{"compound": "corundum-type Ga₂O₃", "system": "(0001) face, 4.5 Å film", "method": "HSE06@PBE", "E_vac − E_VBM [eV]": 7.5}
{"compound": "tetragonal Sr₂TiRuO₆", "space_group": "P4/mmm, no. 123", "system": "neutral O monovacancy (next to 2 Ti), 30-atom cell, from the pure elements", "method": "PBE", "formation enthalpy [eV]": 3.5}
{"compound": "orthorhombic Cu₃Se₂", "space_group": "Cmm2, no. 35", "method": "PBEsol", "electronic DOS in a window of about ±0.4 eV centered on the Fermi energy [states/eV per atom]": 0.470}
{"compound": "alpha-Zr", "space_group": "P63/mmc", "system": "(0001) surface, 7.7 Å film", "method": "optB88-vdW", "remark": "doubtful: it includes the strain energy of another functional's geometry", "surface formation energy [J m⁻²]": 1.8, "experiment": "Zr (α (hcp), P63/mmc): mean surface energy = 1.9 J/m²"}
{"compound": "monoclinic Al₂GeSiO₇", "space_group": "Cm, no. 8", "system": "(010) face, 7.8 Å film", "method": "PBEsol", "calculated band gap [eV]": 2.9}
{"compound": "Pt2Sn3", "space_group": "P63/mmc", "system": "neutral Sn vacancy (6-fold site), 30-atom cell", "method": "PBEsol", "remark": "doubtful", "electronic DOS in a window of about ±0.4 eV centered on the Fermi energy [states/eV per atom]": 0.379}
{"compound": "orthorhombic Si₂CGe", "space_group": "Pmn2₁, no. 31", "method": "vdW-DF-C09", "remark": "doubtful: it includes the strain energy of another functional's geometry", "ΔEf [eV per atom]": 0.3}
{"compound": "Ti3MoN2", "space_group": "Imm2", "system": "(010) surface, 4.1 Å film", "method": "PBEsol", "WF [eV]": 3.3}
{"compound": "orthorhombic In₄PAs₂Sb", "space_group": "Amm2, no. 38", "system": "Sn-on-As substitution, 25% Sn", "method": "PBE", "unit-cell edge length a [angstrom]": 4.447, "cell parameter along the b axis [angstrom]": 8.993, "lattice parameter c [angstrom]": 12.51, "mean dopant-site bond length (CN = 4) [angstrom]": 2.797, "ΔV_atom/V_atom [%]": 2.562}
{"compound": "WMo3N4", "space_group": "P-6m2", "system": "(11-20) surface, 7.1 Å film", "method": "PBE", "remark": "doubtful: it includes the strain energy of another functional's geometry", "surface formation energy [J m⁻²]": 2.4}
{"compound": "TiO₂-II", "method": "PBE", "calculated Eg^dir [eV]": 2.666, "experiment": "TiO2 (anatase, I41/amd): smallest direct gap = 3.98 eV (experiment quoted from earlier work)"}
{"compound": "monoclinic SnMoS₂Se₂", "space_group": "Cm, no. 8", "system": "isolated sheet, 1 layer", "method": "PBE+D3(BJ)", "cleavage energy [J m⁻²]": 0.5}